Task: estimate the r2SCAN+rVV10 result for LaAcCr2O6 (P4_2/mnm).
Answer: density 7.94 g/cm³, energy above competing phases 15 meV/atom and cohesive energy 6.51 eV/atom

Task: estimate the r²SCAN result for IrSi3P3 (R3m).
Answer: volume 16.9 Å³ per atom

Task: estimate the HSE result for Cu2ZnB2S5 (Cm).
Answer: theoretical band gap 1.61 eV

Q: What does HSE give for BiCdO2I (I4mm)?
A: The theoretical least direct gap is 2.79 eV.
In experiments on BiCdO2I (alloy, I4/mmm), the band gap is 2.52 eV (nanostructure, optical absorption edge).

Q: What does r²SCAN give for CsPdBr3 (Pm-3m)?
A: The shear modulus is 21 GPa and the Young's modulus is 53 GPa.

Q: What does r²SCAN give for CoMn(CN)3 (P-1)?
A: The volume is 13.2 Å³ per atom.

Task: estimate the r2SCAN+rVV10 result for UO2Cl (Cmcm).
Answer: largest atomic moment 0.86 μB, magnetisation 0.00 T and lead of parallel spins over the best other order -11 meV per magnetic atom

Q: What does r²SCAN give for LiBa5Nb4O15 (R-3m)?
A: The volume is 13.9 Å³ per atom.
In the lab, it shows a volume of 13.86 Å³/atom (298 K, diffraction).

Task: estimate the r²SCAN result for ThRh2B2C (I4/mmm).
Answer: density 10.26 g/cm³, energy above competing phases -45 meV/atom, cohesive energy 6.88 eV/atom and states at Fermi level 0.18 per eV per atom

Task: estimate the r2SCAN+rVV10 result for RbPt2Te3 (R-3m).
Answer: energy of formation -0.65 eV per atom

Q: What does r²SCAN give for GdRh3C (Pm-3m)?
A: The energy of formation is -0.50 eV per atom.

Task: estimate the r²SCAN result for Na4CoO4 (P212121).
Answer: net moment 0.00 μB per atom